DFT results

According to HSE06, WPt2S6 (space group C2/m, #12) has a calculated energy gap of 0.00 eV.

At the PBEsol level, Bi2PS (space group R-3m, #166) (on the lattice of Bi2AsS) shows an avg. NN distance rNN of 2.928 Å and an average P-site bond length (6 nearest neighbors) of 2.904 Å.

According to HSE06, NbNi2In (space group Fm-3m, #225) has a lowest optical-branch frequency at the BZ center (negative for an imaginary mode) of 138.6 cm⁻¹.

At the r2SCAN level, In5PSb4 (space group R3m, #160) (-3% biaxial strain in the (0001) plane) shows a calculated energy gap of 0.00 eV.

Experimentally, unstrained AgInSe2 (I-42d) has a highest zone-centre phonon of 219 cm⁻¹ (single crystal, polarised far-infrared reflectivity at room temperature). According to PBEsol, AgInSe2 (space group R-3m) (-0.75% biaxial strain in the (11-20) plane) (remark: without LO-TO splitting) has a highest Γ-point phonon frequency of 165 cm⁻¹.

At the PBEsol level, Hf3TaRh4 (space group Cm) shows a bulk elastic modulus of 194 GPa.

According to LDA, IrAg5 (space group Cmmm) has a N(E) within ~0.2 eV of EF of 0.509 states/eV per atom.

At the HSE06 level, RuPSe (space group P21/c, #14) (on the lattice of RuAsSe) shows a calculated lowest direct bandgap of 1.382 eV.

At the r2SCAN level, Mg2TiGeO6 (space group R3, #146) shows an E_f of -2.82 eV per atom.

At the PBEsol level, Mg6SSe2Te3 (space group Pm) (+2.4% biaxial strain in the (100) plane) shows a lowest optical-branch frequency at the BZ center (negative for an imaginary mode) of 36.53 cm⁻¹, an ε∞ (isotropic average) of 5.259 and a n∞ (orientational average) of 2.293.

According to r2SCAN, CuGa3P2Te2 (space group P-4m2) has an E_f of -0.39 eV per atom.

At the LDA level, AgZnF3 (space group Pm-3m) shows a calculated lowest direct bandgap of 2.089 eV.

At the PBEsol level, BaPd2Sn (space group R-3m, #166) (on the lattice of BaRh2Sn) shows a lowest optical-branch frequency at the BZ center (negative for an imaginary mode) of 57.73 cm⁻¹.

At the TASK level, ZnAl2SeTe3 (space group P1, #1) (remark: doubtful) shows a harmonic mean of the directional hole effective masses of 0.440 mₑ.

At the r2SCAN level, Mg2CdHgZn2Te6 (space group P2, #3) shows a conduction-band effective mass of 0.10 mₑ.

At the r2SCAN level, wolframite-type NiWO4 (+1.5% biaxial strain in the (100) plane) (remark: not the ground state) shows a lowest optical-branch frequency at the BZ center (negative for an imaginary mode) of 91.23 cm⁻¹.

At the PBEsol level, Ta3NbCr8 (space group P-4m2, #115) shows a N(E) within ~0.4 eV of EF of 1.072 states/eV per atom.

According to MACE-MPA-0+D3(BJ) (machine-learned potential), ScInNb2S8 (space group P2, #3) (remark: doubtful: the cell and its end members may not have kept one structure) has an energy of mixing ΔE_mix (reference states: ScNbS4 and InNbS4, both in space group P2/c) of 10.93 meV atom⁻¹.

According to OFR2, GePb2Si2C4Sn (space group P1, #1) (-1% uniaxial strain along [001]) has a volume per atom of 16.1 A^3/atom.

At the PET-OMAD-S (machine-learned potential) level, Pb5S4Se (space group R-3m) (remark: without LO-TO splitting) shows a highest Γ-point phonon frequency of 219 cm⁻¹.

According to r2SCAN, Hf2Ir6C (space group Fm-3m) has a resistivity ρ at 300 K of 21.0 μΩ cm.

At the r2SCAN level, NiAs-type TiAs (space group P63/mmc) shows a resistivity ρ at 300 K of 34.2 μΩ cm.

According to SevenNet-l3i5 (machine-learned potential), SrPbAlTaO6 (space group F-43m) has a Debye characteristic temperature from elastic data of 482.6 K.

According to PBEsol, ScAsO3 (space group R3m, #160) has an ε∞ (isotropic average) of 4.084, a n∞ (orientational average) of 2.021 and a linear birefringence (e-ray index minus o-ray index) of -0.138.